When triclinic Co5F12 (space group P-1) is calculated with r²SCAN+U, the energy of formation is -2.19 eV/atom.
We ran r2SCAN meta-GGA on orthorhombic Ni2Sc3Si (space group Cmcm) and found that its energy of formation is -0.59 eV/atom.
When NaC6 (space group P63/mmc) is calculated with r2SCAN meta-GGA, the energy of formation is 0.01 eV/atom.
When orthorhombic MgSrF4 (space group Cmc21) is calculated with r²SCAN0, the energy of formation is -4.11 eV/atom.
When Ba3Cu2Te4 (space group I-42d) is calculated with DFT (PBE), the energy of formation is -1.14 eV/atom.
When NbN (space group Fm-3m) is calculated with r2SCAN meta-GGA, the energy of formation is -1.11 eV/atom. As measured, NbN (phase not stated) has a formation enthalpy of -59 kcal/mol, or -1.28 eV/atom (298 K).
We ran r2SCAN meta-GGA on trigonal Os2Li (space group P-3m1) and found that its energy of formation is 0.30 eV/atom.
We ran r2SCAN meta-GGA on LuIr3B2 (space group P6/mmm) and found that its energy of formation is -0.73 eV/atom.
We ran r2SCAN meta-GGA on AgBiS2 (space group Fd-3m) and found that its energy of formation is -0.31 eV/atom. Experiment gives AgBiS2 (phase not stated) a formation enthalpy of -118.6 kJ/mol (298 K, EMF).
When rhombohedral Tl2GeB2O6 (space group R-3m) is calculated with r2SCAN meta-GGA, the energy of formation is -1.85 eV/atom.
When CdGaAlTe4 (space group I-4) is calculated with r2SCAN meta-GGA, the energy of formation is -0.51 eV/atom.
We ran DFT (PBE) on orthorhombic FeBaF4 (space group Cmc21) and found that its energy of formation is -2.90 eV/atom.
We ran r2SCAN meta-GGA on orthorhombic PtNaAs (space group Pnma) and found that its energy of formation is -0.54 eV/atom.
When monoclinic Pd7Se2 (space group P21/c) is calculated with DFT (PBE), the energy of formation is -0.16 eV/atom.
We ran r2SCAN meta-GGA on M-YTaO4 (space group C2/c) and found that its energy of formation is -3.56 eV/atom. Experimentally, YTaO4 (C2/c) has a formation enthalpy of -2067 kJ/mol (powder, 298 K, oxide melt solution calorimetry).
We ran r2SCAN meta-GGA on KLaHf2S6 (space group Cm) and found that its energy of formation is -1.94 eV/atom.
When K2P4O11 (space group C2) is calculated with r2SCAN meta-GGA, the energy of formation is -2.31 eV/atom.
When tetragonal Ga3Ir (space group P42/mnm) is calculated with r2SCAN meta-GGA, the energy of formation is -0.38 eV/atom. Measurements on it find a formation enthalpy of -165 kJ/mol (298 K, direct synthesis calorimetry).
When hexagonal Cd3Na2RbAs3 (space group P63/mcm) is calculated with r2SCAN meta-GGA, the energy of formation is -0.44 eV/atom.
When MgFeMo2O8 (space group P2) is calculated with r²SCAN+U, the energy of formation is -2.12 eV/atom.
We ran DFT (PBE) on rhombohedral FeCl2 (space group R-3) and found that its energy of formation is -0.59 eV/atom. In the lab, FeCl2 (R-3m) shows a formation enthalpy of -1.181 eV/atom (298 K, review of thermochemical data).
We ran r2SCAN meta-GGA on tetragonal Al4Os5 (space group I4/mmm) and found that its energy of formation is -0.37 eV/atom.
We ran DFT (PBE) on Ti15Ga2Sn3 (space group Cm) and found that its energy of formation is -0.29 eV/atom.
We ran r2SCAN meta-GGA on Tl4Sb4O13 (space group F-43m) and found that its energy of formation is -1.28 eV/atom.